ScSiSb in P4/nmm; DFT (r2SCAN); calculated bandgap: 0.00 eV
cubic Sc2O3 in Ia-3, cubic, spin polarization neglected; r²SCAN+U; volume: 11.9 Å3/atom; vs lab value: Sc2O3 (Ia-3): volume = 11.80 Å³/atom (diffraction)
K4F3 in R-3m, rhombohedral; DFT (r2SCAN); calculated bandgap: 0.00 eV
MoGeSi (102) in Pnma, orthorhombic; DFT (r2SCAN); surface energy γ: 1.94 J m⁻²
cubic Y2O3 in Ia-3; DFT (r2SCAN); ΔEf: -3.87 eV atom⁻¹; vs lab value: formation enthalpy = -1905 kJ/mol (cubic, thermochemical tables)
In9Ga4BiP12 in R3, rhombohedral; DFT (r2SCAN); elastic shear modulus: 38 GPa; Young's modulus (Y): 96 GPa
BeSi4O9 in P42, tetragonal; hybrid DFT (HSE06); calculated bandgap: 7.17 eV
PbS in P4/ncc, tetragonal; r²SCAN+rVV10; elastic shear modulus: 16 GPa; Young's modulus (Y): 44 GPa; vs lab value: PbS (Fm-3m): shear modulus = 31.9 GPa (295 K, Voigt-Reuss-Hill average of measured elastic constants), Young's modulus = 70.2 GPa (300 K, from measured sound speeds, ultrasonic pulse-echo)
V8CoAl in P4/mmm, tetragonal; DFT (r2SCAN); volume: 13.4 Å3/atom
IrF3 in R-3c, rhombohedral; r²SCAN+rVV10; crystal density: 8.78 g cm⁻³; E_hull (compound itself excluded from the hull): -52 meV per atom; E_coh: 4.11 eV atom⁻¹
Lu2Hf3Ta2O14 in C2/m, monoclinic; hybrid DFT (HSE06); calculated lowest direct bandgap: 4.61 eV
Y5Hf3N8 in R-3m; DFT (r2SCAN); total magnetic moment per atom: 0.00 μB/atom
ZrNb7In20 in Amm2, orthorhombic; DFT (r2SCAN) (remark: −0.98 eV on another face); meta-GGA (r2SCAN) adsorption energy for *N: -0.57 eV
Y2CSe in P63/mmc; DFT (r2SCAN); elastic shear modulus: 73 GPa; Young's modulus (Y): 177 GPa
Ca2AgIO6 (101) in Pnnm, orthorhombic; DFT (r2SCAN); surface energy γ: 0.80 J m⁻²
WReB4 (011) in Pmma, orthorhombic; DFT (r2SCAN); work function Φ: 4.47 eV
Ti4GaGe in P-6, hexagonal; DFT (r2SCAN); maximum magnetic moment on an individual atom: 0.60 μ_B; saturation magnetic polarisation Js: 0.00 T; magnitude of the spin polarization at the Fermi level: 0.00 %; min(E_non-FM) − EFM: -11 meV per magnetic atom
In3SbTe4 in R-3m, rhombohedral; r²SCAN+rVV10; volume: 30.5 Å3/atom
GeNb2Mo2S8 in Imm2, orthorhombic; r²SCAN+rVV10; total magnetic moment per atom: 0.00 μB/atom
half-Heusler TaIrSn; hybrid DFT (HSE06); volume: 19.6 Å3/atom
CsNi2Te3 in R-3m, rhombohedral, compare: mixture; PBEsol against the same mixture relaxed again; formation energy with respect to competing phases (PBEsol): 46 meV per atom
TiNiRh2 in Cmcm, orthorhombic; DFT (r2SCAN); elastic shear modulus: 77 GPa; Young's modulus (Y): 208 GPa
TaVNiPt5 in P4/mmm, tetragonal; DFT (r2SCAN); compression modulus: 248 GPa
L21 Mn2TiSi (331); DFT (r2SCAN); surface energy γ: 2.10 J m⁻²
Rb6Mg5Br2Cl14 in I4mm, tetragonal; hybrid DFT (HSE06); calculated lowest direct bandgap: 5.69 eV
Mo2TcGe3Si3 in Pnma; DFT (r2SCAN); volume: 14.7 Å3/atom
LaMo2Si2C in P4/mmm, tetragonal; DFT (r2SCAN); compression modulus: 174 GPa
Rh2MnPb (111) in Fm-3m, cubic; DFT (r2SCAN); surface energy γ: 1.51 J m⁻²
SbSiAs4Te3 in P-3, trigonal, point defect H_i; r²SCAN+rVV10, against HSE06's band edges; donor ionization energy ΔED from the conduction band edge: 1.02 eV; acceptor ionization energy: 0.03 eV; depth ΔE of the deepest defect level from the closer of Ec and Ev: 0.03 eV; formation energy of H_i⁺ at the VBM relative to H2 gas: 1.50 eV
Lu2Ni2In in Cmmm, (010) surface; DFT (r2SCAN); non-dissociative CH4 adsorption energy with the r2SCAN functional: -0.11 eV
CuAlGeSiP4 in I-4, tetragonal; DFT (r2SCAN); crystal density: 3.45 g cm⁻³; E_hull (compound itself excluded from the hull): -1 meV per atom; E_coh: 4.05 eV atom⁻¹
Na5In2SbTe4S4 in P2, monoclinic; DFT (r2SCAN); ΔEf: -0.80 eV atom⁻¹